DFT results

formula	space group	system	functional	remark	result	measured
BaAu2SiSe4	I222	(001) surface, 8.2 Å film	PET-OMAD-S (machine-learned potential)	-	surface energy γ 0.23 J m-2	-
LuAu3(100) slab	Pmmn, No. 59	film thickness 9.8 Å	r²SCAN+rVV10	doubtful	electronic density of states near the Fermi level (within about 0.2 eV) 0.341 states/eV per atom	-
Li2ZrO3 (lithium zirconium oxide)	Cmmm, No. 65	-	HSEsol	-	computed bandgap energy 5.06 eV	Li2ZrO3 (C2/c): smallest direct gap 5.5 eV (powder, UV-vis diffuse reflectance)
SrCu2Se2	P-3m1, No. 164	-	DFT (r2SCAN)	-	mean atomic volume 21.0 Å3/atom	-
YWN3	R3c, No. 161	-	DFT-PBEsol	-	computed largest spacing between adjacent energy levels near the Fermi level 1.513 eV; computed energy gap between occupied and unoccupied states 1.513 eV	-
Zr3Fe2Ir	P4/mmm, No. 123	-	DFT-PBEsol	-	electronic density of states near the Fermi level (within about 0.2 eV) 0.626 states/eV per atom; spin polarization P close to the Fermi level 47.79 %; Voigt–Reuss–Hill shear modulus 50.05 GPa; Young's modulus (Voigt–Reuss–Hill average) 137.0 GPa; elastic stiffness constant C11 236.5 GPa; elastic stiffness constant C12 142.8 GPa	-
Co2Pt2Ni5	C2/m, No. 12	-	rMS-RPBEl	-	computed bandgap energy 0.00 eV	-
In3NP2	Imm2, No. 44	-	DFT (LDA)	doubtful: it includes the strain energy of another functional's geometry	E_f -0.13 eV per atom	-